Computed values

formula  symmetry  system  method  remark  result  lab value
Ta8Nb3W2  P-1  -  r2SCAN  -  cell volume per atom 17.6 Å3/atom  -
Th2C  Fd-3m  (111) surface  r2SCAN  -  E_surf 1.00 J/m²  -
monoclinic Al1 Cu2 Ga1 Te4  C2  -  r2SCAN+rVV10  -  bulk elastic modulus 58 GPa  -
tetragonal Ag2 Be1 S4 Si1  I-4  -  HSE06  -  calculated Eg^dir 3.52 eV; calculated band-gap energy (incl. SOC) 3.37 eV  -
Zr5RuSb2  I4/mcm  interstitial S  r2SCAN  -  binding energy of a single interstitial S atom 1.34 eV; volume occupied by a single inserted S atom 28.1 Å^3; change in total magnetization of the cell upon insertion of one S atom 0.00 μB  -
Ag2HgGeSe2S2  C2  Pb on Se's site  the study of a defect (r2SCAN+rVV10, against HSE06's band edges)  -  defect formation enthalpy at mid-gap EF under the growth conditions most favourable to the defect 1.66 eV  -
tetragonal Br1 O1 Pr1  P4/nmm  point defect H_i  r2SCAN+rVV10, against HSE06's band edges  4f levels left out  deepest defect level measured from the nearest band edge 1.86 eV; donor ionisation energy (EC − ED) 1.86 eV; acceptor energy level EA measured from the top of the valence band 3.67 eV; formation energy of interstitial H⁺ with the Fermi level at the valence band maximum -1.19 eV  -
hexagonal Ga9 Mn3 Si1  P63/mmc  -  r2SCAN  -  magnetization M 0.00 μB/atom  -
triclinic Ge4 S1 Se3  P-1  -  r2SCAN+D4  -  area-normalized exfoliation energy 26.6 meV Å⁻²; exfoliation energy without dispersion correction 13.01 meV Å⁻²  -
alpha-BiTaO4  -  -  HSE06  -  calculated Eg^dir 4.47 eV; calculated band-gap energy (incl. SOC) 4.16 eV  BiTaO4 (phase not stated): band gap 2.7 eV; BiTaO4 (P-1): band gap 3.06 eV (powder, UV-vis diffuse reflectance)
Gd3InTa12O36  Cm  (100) surface  r2SCAN  -  E_surf 1.18 J/m²  -
triclinic Li6 Ni9 O32 P8  P-1  -  r2SCAN+U  -  cell volume per atom 10.5 Å3/atom  -